trigonal Tl₃IF₂ in P-3m1 | r²SCAN | formation energy -1.43 eV/atom
hexagonal Rb₃KTe₄ in P-6m2 | r²SCAN | formation energy -1.02 eV/atom
rhombohedral GaGe₂P in R3m | HSE | formation energy -0.21 eV/atom
hexagonal PdTl in P6₃/mmc | r²SCAN | formation energy -0.21 eV/atom
TaNbSe2Cl2 in P3m1 | r2SCAN+D4 | formation energy -1.26 eV/atom
NaPbLaCl6 in P-6 | r2SCAN+rVV10 | formation energy -2.24 eV/atom
ScInSi2Te6 in R3 | r²SCAN | formation energy -0.56 eV/atom
monoclinic K₂SnH₂S₃ in Cm | r2SCAN+rVV10 | formation energy -0.75 eV/atom
rhombohedral TlBa₂TaO₆ in R-3 | r²SCAN | formation energy -2.68 eV/atom
rhombohedral BaInPF in R-3m | r²SCAN | formation energy -2.03 eV/atom
Rb4CaF6 in R-3c | r²SCAN | formation energy -3.24 eV/atom
orthorhombic Zn(OH)₂ in Cmc2₁ | r2SCAN+D4 | formation energy -1.28 eV/atom; vs expt.: Zn(OH)2 (P212121): formation enthalpy -642 kJ/mol (298 K)
hexagonal LuCdIn in P-62m | r²SCAN | formation energy -0.41 eV/atom
orthorhombic Cs₂BrCl₅ in Pmc2₁ | r2SCAN+rVV10 | formation energy -1.33 eV/atom
orthorhombic Ti₂Sn in Pnma, nonmagnetic calculation | r²SCAN | formation energy -0.37 eV/atom
tetragonal LiMgBN₂ in I-4m2 | HSE | formation energy -0.97 eV/atom
HgTi(BO3)2 in R-3 | r2SCAN+D4 | formation energy -2.39 eV/atom
h-MgO | HSE | formation energy -2.75 eV/atom; vs expt.: MgO (Fm-3m): formation enthalpy -601.7 kJ/mol, or -3.118 eV/atom (298 K, Kubaschewski thermochemical tables)
trigonal Sc₂SCl₂ in P-3m1 | r2SCAN+rVV10 | formation energy -2.28 eV/atom
CsAu2PS4 in I222 | r2SCAN+rVV10 | formation energy -0.53 eV/atom
orthorhombic NaMgPO₄ in Pnma | r2SCAN+rVV10 | formation energy -2.75 eV/atom
rhombohedral ScGeO₂N in R3m | r2SCAN+rVV10 | formation energy -2.24 eV/atom
rhombohedral KB₄O₆F in R3 | r²SCAN | formation energy -2.65 eV/atom
hexagonal CaAu₃P₂ in P6₃/mmc | GGA-PBEsol | formation energy -0.45 eV/atom